compound & space group & system & method & remark & atomic volume [Å3/atom] & lab value \\
\hline
4H-ZnS & P63mc & started as P63mc (form 1) & PET-OMAD-S (machine-learned potential) & - & 19 & volume 19.81 Å³/atom (4-layer polytype, diffraction) \\
simple cubic tin & - & - & r²SCAN & - & 29 & Sn (I41/amd): volume 27.06 Å³/atom (298 K, diffraction) \\
SnSi3Ge4 & Cm & - & GFN1-xTB (tight binding) & - & 24 & - \\
FePI & Pmn21 & +2% uniaxial strain along [010] & PBEsol & - & 18 & - \\
rhombohedral Mg$_{2}$TiGeO$_{6}$ & R3 & +0.8% [0001] uniaxial strain & PBEsol & - & 10 & - \\
Ti3Mo5CN7 & Cm & +3.6% biaxial strain in the (010) plane & PBE & - & 11 & - \\
Bi4SSeTe4 & C2/m & at 2 GPa & PBE+D3(BJ) & - & 30 & - \\
rhombohedral thallium bismuth selenide (TlBiSe$_{2}$) & R-3m & (0001) biaxial strain, ε = -1.2% & PBEsol & - & 28 & - \\
orthorhombic TaNbC$_{2}$ & Imm2 & - & PET-OMAD-S (machine-learned potential) & - & 11 & - \\
tetragonal CuIn$_{2}$Sn$_{2}$ & I4/mmm & - & optB88-vdW & - & 25 & - \\
rhombohedral NaLa$_{2}$FeO$_{6}$ & R-3 & (11-20) biaxial strain, ε = +1% & PBEsol & - & 12 & - \\
monoclinic silica (SiO$_{2}$) & C2/c & - & rigid-ion Morse (force field) & doubtful: it relaxed to a cell whose proportions differ from the given one's by over 8% & 13 & volume 17.22 Å³/atom (diffraction) \\
cubic barium titanate & Pm-3m & (110) biaxial strain, ε = +2.4% & PBE & - & 13 & unstrained BaTiO3 (Pm-3m): volume 12.87 Å³/atom (diffraction) \\
trigonal SnSi$_{2}$CGe$_{2}$ & P3m1 & - & SevenNet-l3i5 (machine-learned potential) & - & 20 & - \\
orthorhombic RbVO$_{2}$F$_{2}$ & Pnma & - & PBE+U & - & 20 & - \\
monoclinic CoCuAl & Pm & pressure: 7.5 GPa & SevenNet-l3i5 (machine-learned potential) & - & 12 & - \\
Ni6GeSi & P4/mmm & +1% biaxial strain in the (001) plane & PET-OMAD-S (machine-learned potential) & - & 11 & - \\
tetragonal ScPb$_{2}$SbO$_{6}$ & P4/mmm & -3% [110] uniaxial strain & MACE-MPA-0 (machine-learned potential) & - & 14 & - \\
trigonal WMo$_{3}$Se$_{2}$Te$_{6}$ & P3m1 & - & rev-vdW-DF2 & - & 24 & - \\
Ga3AlAs4 & Pmm2 & - & PBEsol & - & 23 & - \\
BaAl2B2O7 & R32 & +1.5% biaxial strain in the (0001) plane & CHGNet 0.3.0 (machine-learned potential) & - & 16 & - \\
monoclinic HfWO$_{5}$ & C2 & - & PET-OMat-S+D3(BJ) (machine-learned potential) & - & 12 & - \\
tetragonal CoNiSi$_{4}$ & P4/mmm & - & PET-MAD-S 1.6 (machine-learned potential) & - & 13 & - \\
kappa-AlCo3C & Pm-3m & - & PBEsol & - & 10 & - \\
orthorhombic In$_{2}$BiBr & Imm2 & (001) biaxial strain, ε = +1.5% & PBEsol & - & 31 & - \\
hexagonal TlBi$_{2}$ & P6/mmm & - & PW91 & - & 33 & - \\
rhombohedral copper antimony ditelluride (CuSbTe$_{2}$) & R3m & - & PBE & - & 33 & - \\
CoPtNiSi6 & P3m1 & - & MACE-MPA-0 (machine-learned potential) & - & 14 & - \\
monoclinic Zn$_{5}$S$_{4}$Se & Cm & - & PBEsol & - & 20 & - \\
MoReS4 & R3m & at 6 GPa & r2SCAN+D3(BJ) & - & 16 & - \\
orthorhombic TiTa$_{2}$Al$_{9}$ & Fmmm & (001) biaxial strain, ε = +1% & r²SCAN & - & 16 & - \\
matlockite (PbFCl) & P4/nmm & - & PBEsol & - & 21 & volume 20.31 Å³/atom (diffraction) \\